DFT results

| formula | symmetry | case | theory | remark | result | measured |
|---|---|---|---|---|---|---|
| triclinic C4H6N4O3S2 | P-1, no. 2 | at a pressure of 2 GPa | LDA | doubtful | hole effective mass mh* harmonically averaged over directions 4.676 m_e | - |
| Cs4Li3AgTi2Te8 | C2 | +1% biaxial strain in the (001) plane | PBEsol | - | hole effective mass mh* harmonically averaged over directions 0.710 m_e; energy relative to the unstrained structure 0.550 meV/atom; mean in-plane stress (negative in compression) 0.280 GPa | - |
| C14H4S12 | P-1 | +1.2% biaxial strain in the (010) plane | HSE06+D3(BJ) | - | average electron effective mass 2.60 m_e | - |
| tetragonal Pt5NiZn4 | P4/mmm, no. 123 | - | vdW-DF-cx | doubtful: it includes the strain energy of another functional's geometry | formation energy -0.5 eV/atom | - |
| monoclinic ScHf2TiC4 | P2/m, no. 10 | - | PET-OMAD-S (machine-learned potential) | - | Hill shear modulus 136.0 GPa; Hill Young's modulus EH 335.6 GPa; Poisson's ratio (Voigt–Reuss–Hill average) 0.234; longitudinal wave velocity of the polycrystalline aggregate 6.652 km s⁻¹; transverse wave speed cT in a polycrystalline solid 3.921 km s⁻¹; Debye temperature from elastic constants 570.1 K | - |
| trigonal In6TeSe2S3 | P3m1, no. 156 | [11-20] axis strained uniaxially by -1% | PET-OMat-S+D3(BJ) (machine-learned potential) | - | energy relative to the unstrained structure 0.534 meV/atom; uniaxial stress (+ tensile, − compressive) -0.582 GPa | - |
| rhombohedral bismuth cobaltite | R3m, no. 160 | - | MS-B86bl | - | computed energy band gap 0.3 eV | BiCoO3 (tetragonal perovskite, P4mm): band gap = 1.7 eV (powder, soft X-ray emission and absorption) |
| tetragonal Pt4Si5 | I4/mmm, no. 139 | - | PBEsol | - | formation energy -0.1 eV/atom | - |
| monoclinic Pb3Ti2SnO9 | Cm, no. 8 | [001] axis strained uniaxially by -3% | PBEsol | - | average electron effective mass 1.27 m_e | - |
| trigonal Sr3Ga3Ge2TaO14 | P321, no. 150 | - | r²SCAN+D3(BJ) | - | εs 14 | - |
| orthorhombic LaYbSe2S | Cmc2_1, no. 36 | [010] axis strained uniaxially by +1.5% | r2SCAN | 4f levels left out | computed energy band gap 0.9 eV | - |
| hexagonal VPdS2 | P-6m2, no. 187 | - | PBEsol+DMFT | - | largest local d moment surviving at long times in the paramagnet 0.313 μ_B; highest instantaneous on-site magnetic moment of the d electrons 1.816 μ_B; quasiparticle mass enhancement 1.316 | - |